{"compound": "Sr2Pt2SiGe5", "space_group": "Amm2, orthorhombic", "method": "MACE-MPA-0 (machine-learned potential)", "remark": "without LO-TO splitting", "highest optical phonon frequency at Γ [1/cm]": 290}
{"compound": "Mn7Ga2O6", "space_group": "C2/m, monoclinic", "method": "PET-OMat-S (machine-learned potential)", "remark": "without LO-TO splitting", "highest optical phonon frequency at Γ [1/cm]": 565}
{"compound": "LiMgPdPb", "space_group": "F-43m, cubic", "method": "HSE", "remark": "without LO-TO splitting", "highest optical phonon frequency at Γ [1/cm]": 318}
{"compound": "CoPtPdNi", "space_group": "P2/m, monoclinic", "method": "EAM (force field)", "remark": "without LO-TO splitting", "highest optical phonon frequency at Γ [1/cm]": 273}
{"compound": "Cd2TiO4", "space_group": "P4_322, tetragonal", "method": "MACE-MPA-0 (machine-learned potential)", "remark": "without LO-TO splitting", "highest optical phonon frequency at Γ [1/cm]": 646}
{"compound": "Ni2Ag2Cu3Al3", "space_group": "Cm, monoclinic", "method": "EAM (force field)", "remark": "without LO-TO splitting", "highest optical phonon frequency at Γ [1/cm]": 287}
{"compound": "Li3MgTl4", "space_group": "P-4m2, tetragonal", "method": "PET-OMAD-S (machine-learned potential)", "remark": "without LO-TO splitting", "highest optical phonon frequency at Γ [1/cm]": 282}
{"compound": "In5P3Sb2", "space_group": "Imm2, orthorhombic", "method": "PET-MAD-S 1.6 (machine-learned potential)", "remark": "without LO-TO splitting", "highest optical phonon frequency at Γ [1/cm]": 326}
{"compound": "CdPb3Se4", "space_group": "I-42m, tetragonal", "method": "GGA-PBEsol", "remark": "without LO-TO splitting", "highest optical phonon frequency at Γ [1/cm]": 155}
{"compound": "VCd3", "space_group": "Pm-3m, cubic", "method": "MACE-MPA-0 (machine-learned potential)", "remark": "without LO-TO splitting", "highest optical phonon frequency at Γ [1/cm]": 142}
{"compound": "rock salt rubidium fluoride", "space_group": "Fm-3m, cubic", "method": "PBEsol+D3(BJ)", "remark": "without LO-TO splitting", "highest optical phonon frequency at Γ [1/cm]": 166, "expt.": "highest zone-centre phonon 156 cm⁻¹ (far-infrared reflection)"}
{"compound": "Sc2Rh4ZnPb", "space_group": "R-3m, rhombohedral", "method": "GGA-PBEsol", "remark": "without LO-TO splitting", "highest optical phonon frequency at Γ [1/cm]": 251}
{"compound": "V8CrMo3", "space_group": "C2/m", "method": "GGA-PBEsol", "remark": "without LO-TO splitting", "highest optical phonon frequency at Γ [1/cm]": 302}
{"compound": "RbNaRuF6", "space_group": "P312, trigonal", "method": "GGA-PBEsol", "remark": "without LO-TO splitting", "highest optical phonon frequency at Γ [1/cm]": 582}
{"compound": "In4GaPAs4", "space_group": "Imm2", "method": "GGA-PBEsol", "remark": "without LO-TO splitting", "highest optical phonon frequency at Γ [1/cm]": 311}
{"compound": "CuGa2PSe2", "space_group": "I-4m2, tetragonal", "method": "DFT-LDA", "remark": "without LO-TO splitting", "highest optical phonon frequency at Γ [1/cm]": 363}